Fe2MnPt (space group P-6m2)
functional: DFT (PBEsol)
magnetic moment: 2.22 Bohr magnetons per atom

CaCoAuSiGe (space group Imm2), periodic 3/3 multilayer
functional: DFT (PBEsol)
magnetic moment: 0.23 Bohr magnetons per atom

Zr2Mn2Co2SnPb (space group Pmn21), periodic 2/2 multilayer
functional: hybrid DFT (HSE06)
remark: doubtful: the cells may be in different spin or electronic states, so their differences needn't come from the stated change
magnetic moment: 1.13 Bohr magnetons per atom

Yb2Eu2Bi2O (space group I4/mmm), periodic 1/1 multilayer
functional: TASK
remark: 4f moments left out
magnetic moment: 2.00 Bohr magnetons per atom

CrFePt2 (space group Pmm2)
functional: WC
remark: not the ground state
magnetic moment: 1.66 Bohr magnetons per atom

VSeS (space group P-3m1), 4 + 4 superlattice
functional: r²SCAN+D3(BJ)
magnetic moment: 0.35 Bohr magnetons per atom

CoFe3PdNi (space group Pm)
functional: HSE12
magnetic moment: 2.07 Bohr magnetons per atom

MnCo2Sn (space group P4/mmm)
functional: HSE03
magnetic moment: 1.73 Bohr magnetons per atom
experiment: MnCo2Sn (Fm-3m): saturation moment per atom 1.27 μB

Mn4FeCoGe2 (space group P-4m2), periodic 2/2 multilayer
functional: optB86b-vdW
remark: doubtful
magnetic moment: 0.62 Bohr magnetons per atom

FeCo4Pd3 (space group I4/mmm)
functional: PBEsol+SOC
magnetic moment: 1.34 Bohr magnetons per atom

NaLiTiCrSe4 (space group P2/m), periodic 1/1 multilayer
functional: DFT (LDA)
magnetic moment: 0.49 Bohr magnetons per atom

Mg2CoCd3 (space group R-3m)
functional: HSE03
magnetic moment: 0.31 Bohr magnetons per atom

MnFeB (space group P4/mbm), periodic 1/1 multilayer
functional: v2-sregTM
magnetic moment: 0.71 Bohr magnetons per atom

DyVO4 (space group I41/amd)
functional: TASK
magnetic moment: 0.83 Bohr magnetons per atom

Zr2Ti2Mn3Rh (space group P4/mmm), periodic 4/4 multilayer
functional: DFT (LDA)
remark: doubtful: the result may owe much to the strain of another method's geometry
magnetic moment: 0.41 Bohr magnetons per atom

FeCo3Al2 (space group P4/mmm)
functional: DFT (r2SCAN)
magnetic moment: 0.86 Bohr magnetons per atom

MnAsTe2 (space group R-3m), periodic 2/2 multilayer
functional: DFT (PBEsol)
magnetic moment: 0.92 Bohr magnetons per atom

FeCo3Ga2 (space group Cmmm)
functional: DFT (PBEsol)
magnetic moment: 0.85 Bohr magnetons per atom

FePtNiCu (space group I-4m2)
functional: DFT (LDA)
magnetic moment: 0.95 Bohr magnetons per atom

ZrTiMn2Co2 (space group P-4m2), periodic 2/2 multilayer
functional: PBEsol+SOC
magnetic moment: 0.38 Bohr magnetons per atom

Sr2MnZnO2S2 (space group P3m1)
functional: rSCAN
magnetic moment: 0.62 Bohr magnetons per atom

FeCoNi2 (space group P4/mmm)
functional: AM05
magnetic moment: 1.39 Bohr magnetons per atom

ZrNbFe (space group P4/mmm), periodic 1/1 multilayer
functional: DFT (LDA)
magnetic moment: 0.07 Bohr magnetons per atom

Mn2Al4GaGe (space group P-6m2), periodic 1/1 multilayer
functional: DFT (r2SCAN)
remark: doubtful
magnetic moment: 0.21 Bohr magnetons per atom

CoAgPtNiAl4 (space group Pmmm), periodic 1/1 multilayer
functional: DFT (PBEsol)
magnetic moment: 0.05 Bohr magnetons per atom

FeCl2, two-dimensional structure, bilayer, 180° twist, Cl on top of Cl
functional: DFT (LDA)
magnetic moment: 1.33 Bohr magnetons per atom

MnS2 (space group P63/mmc)
functional: optB88-vdW
magnetic moment: 0.35 Bohr magnetons per atom

post-perovskite CaIrO3
functional: hybrid DFT (HSE06)
magnetic moment: 0.20 Bohr magnetons per atom
experiment: saturation moment per atom 0.008 μB (polycrystal, 5 K, SQUID magnetometry)

Sc4Co3Ga (space group P4/mmm)
functional: PBEsol+SOC
magnetic moment: 0.09 Bohr magnetons per atom

SrEu2Bi2 (space group P-3m1)
functional: hybrid DFT (HSE06)
magnetic moment: 2.80 Bohr magnetons per atom

LiSmTe2 (space group R-3m)
functional: DFT (PBEsol)
magnetic moment: 1.27 Bohr magnetons per atom

HfFeZn2Ag2 (space group Imm2), 1 + 1 superlattice
functional: hybrid DFT (HSE06)
magnetic moment: 0.34 Bohr magnetons per atom